Compound & Space group & Functional & Remark & Volume per atom [Å3/atom] & observed \\
\hline
silver tetrachloroaluminate & C2/m, no. 12 & PET-OMat-S+D3(BJ) (machine-learned potential) & - & 22 & - \\
Al2InF9 & P-3m1 & LAK & - & 14 & - \\
α-quartz silicon dioxide & - & r2SCAN & - & 13 & volume = 12.56 Å³/atom (diffraction) \\
Cs2ZrPAs & Immm & PBE & - & 41 & - \\
InGaS3 & R32, no. 155 & PBE+D3 & - & 20 & - \\
zinc blende gallium(III) nitride & F-43m, no. 216 & PET-OMat-S (machine-learned potential) & - & 12 & GaN (P63mc): volume = 11.52 Å³/atom (diffraction) \\
Ta2Nb3VN6 & P3, no. 143 & MACE-MPA-0 (machine-learned potential) & - & 11 & - \\
ordered AgAl0.25In0.75Te2 & C2, no. 5 & PBE & - & 34 & - \\
nickel monoaluminide & P213, no. 198 & PBE & - & 12 & NiAl (Pm-3m): volume = 11.96 Å³/atom (diffraction) \\
TaTiC2 & P4/mmm, no. 123 & PBEsol & - & 10 & - \\
MgZnGeS4 & Imma, no. 74 & MACE-MPA-0 (machine-learned potential) & - & 20 & - \\
Cs & Im-3m & PET-OMAD-S (machine-learned potential) & - & 108 & volume = 110.45 Å³/atom (5 K, diffraction) \\
BeCd2 & C2/c, no. 15 & PBEsol & - & 17 & - \\
rutile VO2 & P42/mnm & MACE-MPA-0 (machine-learned potential) & doubtful: it relaxed to a cell whose proportions differ from the given one's by over 8% & 10 & volume = 9.77 Å³/atom (diffraction) \\
delafossite PdCoO2 & R-3m, no. 166 & PBE & - & 11 & - \\
KNi2Se2 & I4/mmm & PBEsol & - & 19 & volume = 20.49 Å³/atom (300 K, diffraction) \\
ordered Cd0.75Zn0.125Hg0.125Se & P1, no. 1 & r2SCAN & - & 28 & - \\
In2Al3As5 & Imm2 & vdW-DF2 & - & 28 & - \\
In2GaP2Sb & P3m1, no. 156 & PET-MAD-S 1.6 (machine-learned potential) & - & 27 & - \\
Al4B2O & Cm, no. 8 & PBEsol & - & 15 & - \\
LiCd & R-3m & MACE-MPA-0 (machine-learned potential) & - & 20 & - \\
tribarium silicate & I4/mcm, no. 140 & PBE & - & 18 & volume = 16.62 Å³/atom (diffraction) \\
LiAgMgC2O6 & P1, no. 1 & PBEsol & - & 10 & - \\
CrMo2B12 & Immm, no. 71 & SevenNet-0 (machine-learned potential) & - & 8 & - \\
Au & Fm-3m & WC & - & 17 & volume = 16.88 Å³/atom (293 K, diffraction) \\
GaNbC2 & P63mc, no. 186 & PBE & - & 14 & - \\
TiCoSi4 & Amm2, no. 38 & MACE-MPA-0 (machine-learned potential) & - & 13 & - \\
Co2GaAs & P21, no. 4 & PBE & - & 13 & - \\
ZrLi & P4/nmm & PW91 & - & 22 & - \\
Sc2CO & R-3m, no. 166 & SevenNet-l3i5 (machine-learned potential) & - & 12 & - \\
TiSnGe4O12 & C2, no. 5 & rigid-ion Morse (force field) & - & 13 & - \\
PtPBr & P3m1 & PBE+D3(BJ) & - & 21 & - \\